monoclinic Ta2K3AsSe11 (Cc)
functional: r2SCAN+D3
unit-cell edge length a: 14.898 angstrom
lattice parameter b: 12.869 angstrom
c-axis lattice parameter: 9.942 angstrom
unit-cell angle β: 100.67 degrees

Sr(OH)2 (Pnma)
functional: LDA
computed energy band gap: 4.23 eV

orthorhombic Ca10Ge16B6O51 (Pba2)
functional: r2SCAN+rVV10
formation energy from the elements: -2.49 eV atom⁻¹

cubic AlTiNi2 (Fm-3m)
functional: revPBE+D3
cell volume per atom: 12.1 Å³/atom

B2 ScPt (Pm-3m)
functional: BEEF-vdW
unit-cell edge length a: 3.315 angstrom
experiment: a = 3.268 Å (diffraction)

cubic Yb (Fm-3m)
functional: r2SCAN+rVV10
E_coh: 2.24 eV atom⁻¹
experiment: Yb (fcc, Fm-3m): cohesive energy 1.6 eV per atom

Mn3Si (Fm-3m)
functional: HSEsol
Mn spin moment: 4.08 μB
experiment: ordered moment 0.2 μB (Heusler type, for Mn, Mn II site, approximate)

monoclinic YK3F6 (P2_1/c)
functional: PBE+D3
remark: the highest of several in any direction
longitudinal optical phonon frequency at the Γ point: 455 cm^-1

RbTiO(AsO4) (Pna21)
functional: HSE06+D3
remark: of the electrons alone, at long wavelengths
index of refraction (n): 1.82
birefringence magnitude: 0.0895
experiment: refractive index 1.8379 (at 633 nm, middle principal value), size of the birefringence 0.0782 (at 1064 nm)

C15 Al2Yb
functional: OFR2
formation energy from the elements: -0.48 eV atom⁻¹

body-centered tetragonal In
functional: vdW-DF-cx
orientation-averaged shear modulus G: 8.54 GPa
tensile modulus (isotropic): 24.0 GPa
isotropic transverse contraction ratio: 0.408
c11: 66.4 GPa
c12: 26.4 GPa
c13: 38.7 GPa
experiment: shear modulus 3.68 GPa (A6), Young's modulus 10.4 GPa (293 K), Poisson's ratio 0.45 (polycrystal, ultrasonic pulse-echo), C11 45.2 GPa (tetragonal, single crystal), C12 39.5 GPa (single crystal, 293 K), C13 41.51 GPa (bct, single crystal, 300 K)

hausmannite (Mn3O4)
functional: PBE, under hydrostatic pressure
K_0: 111 GPa
experiment: bulk modulus 137 GPa (hausmannite, powder, isothermal, K' assumed 4, diamond anvil cell XRD)

full-Heusler FeCo2Si
functional: r2SCANh
cell volume per atom: 10.9 Å³/atom

alpha-GaN
functional: r2SCAN+D4
remark: the highest polar mode's
transverse optical phonon frequency at the Γ point: 562 cm^-1
experiment: zone-centre TO phonon 533 cm⁻¹ (wurtzite, 298 K, A1, Raman)

LiBH4 (Pnma)
functional: r2SCANh
cell volume per atom: 8.6 Å³/atom

Sn4As3 (R-3m)
functional: PBE+D3
formation energy from the elements: -0.09 eV atom⁻¹